Simulation summary

Within vdW-DF2, NbHfTa2C2 [P-1] is found to have a volume of 15.3 A^3/atom.

HfMg2O4 [Pbam] was studied in PBEsol, where its volume equals 11.3 A^3/atom.

stannite HgCu2SiTe4 was studied in PET-MAD-S 1.6+D3(BJ) (machine-learned potential), where its volume equals 27.6 A^3/atom.

Within PBEsol, LaRu2B2 [Fddd] is found to have a volume of 14.8 A^3/atom.

AlInGaBAs4 [Pm] (at 6 GPa) was studied in r²SCAN, where its volume equals 20.2 A^3/atom.

Within WC, AlPtRhMn [F-43m] is found to have a volume of 13.9 A^3/atom.

Within PBEsol, Cu3AsTe2Se2 [C2] ([001] axis strained uniaxially by +3%) is found to have a volume of 23.5 A^3/atom.

Within PET-OMat-S (machine-learned potential), Al2B3N5 [I-4m2] (at a pressure of 2 GPa) is found to have a volume of 7.6 A^3/atom.

Bi3Sr2 [Immm] was studied in PBEsol, where its volume equals 34.4 A^3/atom. In experiments on Bi3Sr2 (Pnna), the volume is 35.03 Å³/atom (diffraction).

Ti6MoW3Al2 [I4mm] was studied in r²SCAN+SOC, where its volume equals 16.1 A^3/atom.

GaZr3 [Pm-3n] was studied in PBEsol, where its volume equals 20.1 A^3/atom.

Within LDA, Al4GaP3Se3 [Pmm2] is found to have a volume of 21.7 A^3/atom.

Within PET-OMat-S (machine-learned potential), Zn2MgSrBa2Se6 [C2/m] is found to have a volume of 28.7 A^3/atom.

YCd2SbO6 [R3] was studied in LDA, where its volume equals 12.8 A^3/atom.

Within r²SCAN, ordered Sn0.25Si0.25Ge0.5 [P3m1] (at a pressure of 4.5 GPa) is found to have a volume of 23.5 A^3/atom.

K4SeSO6 [P3m1] (biaxially strained by -2% in the (0001) plane) was studied in PBEsol, where its volume equals 18.0 A^3/atom.